Calculated properties

With PBE, we obtain for a neutral O monovacancy (site 5 of 5) in Ba2Pd7Hg3O14 in C2/m (26-atom cell, μi = μi(pure element)) a formation enthalpy of 1.56 eV.
Calculations on a two-dimensional (2D) nanosheet of SnZrS4 with PBE yield a CBM depth below vacuum of 6.21 eV.
With PBEsol, we obtain for the (11-20) surface of InGaPSb in R3m (6.4 Å film) an ionisation energy of 4.90 eV.
With HSEsol, we obtain for the (100) surface of Pb2SSe in Pmn21 (8.6 Å film) a calculated E_gap of 1.54 eV. As measured, bulk PbS0.5Se0.5 (alloy, Fm-3m) has a band gap of 0.33 eV (300 K).